Computed values

Within PET-MAD-S 1.6 (machine-learned potential), InSb-I is found to have a volume of 35.0 Å³/atom. Measurements on it find a volume of 33.98 Å³/atom (diffraction). Within LDA, VMoS$_{3}$Se (P3m1, trigonal) (remark: doubtful: it includes the strain energy of another functional's geometry) is found to have a formation energy of -0.99 eV/atom.